tetragonal ordered Hf0.25Zr0.75O2 (I-42m), +1.5% biaxial strain in the (110) plane, other dimensions held / PBEsol (remark: doubtful) / hole mass (harmonic mean over directions): 1.233 m_e
SnCd2S3 (I4/mmm) / LDA / volume: 20.4 Å³ per atom
rhombohedral PtNi3Zn4 (R3) / PBE / density of states within about 0.2 eV of the Fermi level: 0.489 states/eV per atom
ZnGeN2 (R3m), -2% uniaxial strain along [0001] / PET-OMAD-S+D3(BJ) (machine-learned potential) (remark: without LO-TO splitting) / highest zone-center phonon: 793 cm⁻¹; vs measured: unstrained ZnGeN2 (Pna21): highest zone-centre phonon 785.9 cm⁻¹ (single crystal, polarized micro-Raman)
orthorhombic ScB3N4 (Imm2) / r2SCAN+D3(BJ) / formation energy: -0.55 eV per atom
trigonal Pt3Ni5Ge2Si2 (P3m1) / PBEsol / calculated band gap: 0.00 eV
cubic Cs2MoCdF6 (Fm-3m) / r2SCAN (remark: doubtful) / lowest optical phonon at the zone centre (negative if imaginary): 63.02 cm⁻¹
rhombohedral BiSbTe3 (R3m) / PBE+D3(BJ) / lattice constant a: 4.330 Å / lattice constant c: 30.05 Å / density: 7.287 g/cm³ / mean distance to the nearest neighbour: 3.063 Å
Au3CuSn4 (C2/m) / PET-OMAD-S (machine-learned potential) / volume: 21.4 Å³ per atom
rhombohedral ordered Sc0.5Al0.5N (R-3m) / MS2 / calculated band gap: 1.12 eV
trigonal ordered Mg0.25Zn0.75S (P3m1), -3.6% uniaxial strain along [0001], other dimensions held / PBE / calculated band gap: 2.51 eV; vs measured: Mg0.25Zn0.75S (alloy, P63mc): band gap 3.95 eV (film, 300 K, optical transmission)
trigonal Co2Ag (P-3m1) / PET-OMat-S (machine-learned potential) / lowest optical phonon at the zone centre (negative if imaginary): 71.33 cm⁻¹
rhombohedral NaSbTe2 (R-3m), +3.6% uniaxial strain along [0001] / PBEsol / mean transverse strain: -0.847 %
VRe3P4 (Pmm2) / PBE / calculated band gap: 0.00 eV
orthorhombic Ba2TiSnO6 (Amm2) / r2SCAN / volume: 13.6 Å³ per atom
rhombohedral CuInTe2 (R-3m) / PET-MAD-S 1.6 (machine-learned potential) / volume: 24.8 Å³ per atom; vs measured: CuInTe2 (I-42d): volume 29.33 Å³/atom (diffraction)